First-principles data

[PET-OMAD-S (machine-learned potential)] InSbSn [P63mc, no. 186]: softest optical mode frequency at q = 0 (negative if unstable) = 48.99 1/cm
[r²SCAN] Mg5OSe4 [Immm]: softest optical mode frequency at q = 0 (negative if unstable) = -234.0 1/cm, average high-frequency dielectric constant = 5.463, direction-averaged n(0) = 2.337
[PBEsol+D3(BJ)] F5Na2OP [Imm2, no. 44] (remark: doubtful: it includes the strain energy of another functional's geometry): ΔH_f = -2.58 eV atom⁻¹
[MACE-MPA-0 (machine-learned potential)] As2SiO5 [Cmc21] (remark: doubtful: it relaxed to a cell whose proportions differ from the given one's by over 8%): ΔH_f = -1.88 eV atom⁻¹
[r²SCAN] AuBa2Cu [R3m, no. 160], -1.2% uniaxial strain parallel to [1-100] (remark: without LO-TO splitting): highest Γ-point phonon frequency = 139 1/cm
[PBEsol] Ge2Sc2Se7 [C2/m, no. 12]: Debye characteristic temperature from elastic data = 223.4 K
[rVV10] SbO2At [Cmcm]: crystallographic density D_x = 6.968 g/cm^3, mean distance to the closest neighbouring atom = 2.379 Å, cell parameter a = 3.875 Å, unit cell dimension b = 21.64 Å, c-axis lattice parameter = 4.134 Å, mean Sb-site bond distance (CN = 5) = 2.081 Å
[MACE-MPA-0 (machine-learned potential)] Ti4PAsBiSb [P2/m], +3% biaxial strain in the (001) plane, other dimensions held (remark: without LO-TO splitting): highest Γ-point phonon frequency = 362 1/cm
[PET-OMAD-S (machine-learned potential)] In2BiSbSe4 [P2/m] (remark: without LO-TO splitting): highest Γ-point phonon frequency = 149 1/cm
[r²SCAN] HfTa2Pt2S10 [C2/m], -1.5% biaxial strain in the (100) plane: density of electronic states g(E) within roughly 0.4 eV on either side of the Fermi level = 0.273 states/eV per atom
[SOGGA] CrMn2Ga [Fm-3m], +2.4% biaxial strain in the (001) plane (remark: doubtful): density of electronic states g(E) within roughly 0.2 eV on either side of the Fermi level = 0.858 states/eV per atom, average Fermi velocity = 1.910 10⁵ m/s, spin polarisation near the Fermi level = -82.26 %, maximum site-projected spin moment = 1.063 Bohr magnetons, energy relative to the unstrained structure = 11.50 meV per atom, average of the two in-plane principal stresses (tension taken as positive) = 6.505 GPa
[LDA] CrH6Mg [R-3, no. 148]: magnetic moment per atom = 0.25 μ_B/atom
[LDA] MgO6Pb2Ru [C2/m, no. 12]: magnetic moment per atom = 0.00 μ_B/atom
[PBEsol] Ag3Au [Pmm2, no. 25]: electron-phonon coupling parameter = 0.164, electronic mean free path at T = 300 K = 36.37 nm
[AM05] CaGe2Sc [Amm2, no. 38]: mean atomic volume = 21.1 A^3/atom
[r²SCAN] Hf2InN [P63/mmc, no. 194], +1% biaxial strain parallel to (11-20): density of electronic states g(E) within roughly 0.2 eV on either side of the Fermi level = 0.349 states/eV per atom, energy relative to the unstrained structure = 3.377 meV per atom, average of the two in-plane principal stresses (tension taken as positive) = 3.108 GPa
[WC] W2SiGe3 [Amm2]: mean atomic volume = 14.6 A^3/atom
[PET-MAD-S 1.6 (machine-learned potential)] GeTi3 [Pm-3m, no. 221] (remark: without LO-TO splitting): highest Γ-point phonon frequency = 246 1/cm
[MACE-MPA-0+D3(BJ) (machine-learned potential)] LiNa3O4Sr2 [Cm, no. 8], +1% biaxial strain parallel to (100): mean atomic volume = 14.7 A^3/atom
[r²SCAN] InGaY2N4 [R3m], +1.2% uniaxial strain along [11-20]: energy relative to the unstrained structure = 0.858 meV per atom, tension-positive uniaxial stress = 1.420 GPa
[PBEsol] Al2In4N3Sb3 [P3m1, no. 156]: ΔH_f = 0.16 eV atom⁻¹
[LDA] Ti2MoAl3 [Cmmm]: density of electronic states g(E) within roughly 0.2 eV on either side of the Fermi level = 0.659 states/eV per atom
[PBEsol] FeLiO3 [R-3, no. 148]: ΔH_f = -1.50 eV atom⁻¹
[DD-RSH-CAM] Al2GaP2Sb [I-4m2, no. 119], -2.4% uniaxial strain parallel to [001]: calculated E_g^dir = 1.671 eV
[rVV10] Ga [Cmcm, no. 63]: mean atomic volume = 20.1 A^3/atom [measured: volume = 18.68 Å³/atom (257 K, diffraction)]
[HSE12] Pd3Au [I4/mmm]: calculated band-gap energy = 0.00 eV
[PBEsol] CoMo4Nb [Cmm2, no. 35], +0.8% biaxial strain parallel to (001): calculated band-gap energy = 0.00 eV
[PBEsol] C3Nb3TaTi2 [P3m1, no. 156] (remark: without LO-TO splitting): highest Γ-point phonon frequency = 658 1/cm
[r2SCAN+D3(BJ)] SrGaN [P4/nmm], -3% uniaxial strain along [100]: mean atomic volume = 18.1 A^3/atom
[OFR2] MoO6RbTe [P312, no. 149], uniaxially strained by +1% along [0001], zero transverse strain: density of electronic states g(E) within roughly 0.2 eV on either side of the Fermi level = 0.197 states/eV per atom
[PBEsol] NiPTa [P63/mmc, no. 194], in the unit cell of HfNiP: calculated band-gap energy = 0.00 eV
[MACE-MPA-0 (machine-learned potential)] AuNi2Sn [Fm-3m, no. 225]: softest optical mode frequency at q = 0 (negative if unstable) = 115.6 1/cm